Simulation summary

crystal  space group  system  method  remark  computed smallest direct gap [eV]  observed
GeO2 (germanium(IV) oxide)  I4_1/amd  -  PBE0  -  5.684  GeO2 (rutile, P42/mnm): band gap 4.6 eV (single crystal, spectroscopic ellipsometry)
Al1 As2 B1  R3m  in the AlBP2 lattice  DFT-LDA  doubtful: the gap is so narrow that the bands may be crossed or inverted  1.068  -
LuAlO3 (lutetium orthoaluminate)  R3m  biaxial ε∥ = -3%, (0001) plane  PBE0@PBE  -  6.478  -
Ba2 O6 Sn1 Ti1  Fm-3m  biaxial ε∥ = +0.8%, (001) plane  PBE0  -  5.285  -
LiGeNbO5  Pnma  -1.5% uniaxial strain along [100]  HSE06@PBE  -  5.635  -
ordered Cd0.5Hg0.5S0.75Se0.25  P3m1  biaxial ε∥ = -2%, (10-10) plane  DFT-LDA  doubtful: the gap is so narrow that the bands may be crossed or inverted  0.060  -
ordered MgS0.5Se0.5  P-4m2  -  GW (G0W0@PBE)  -  4.353  -
alpha-quartz SiO2  P3221  -  GGA-PBE  -  5.968  SiO2 (P42/mnm): optical gap 8.75 eV (single crystal, 290 K, optical absorption threshold)
SnMgO2  P4/nmm  -  GGA-PBE  -  2.191  -
Rb2IBr  P4/mmm  -  DFT-LDA  -  3.044  -
ordered Si0.5Ge0.5  P3m1  -  GFN1-xTB (tight binding)  -  0.413  -
ordered Mg0.25Cd0.25Zn0.5O  Pm  -  AM05  -  0.724  -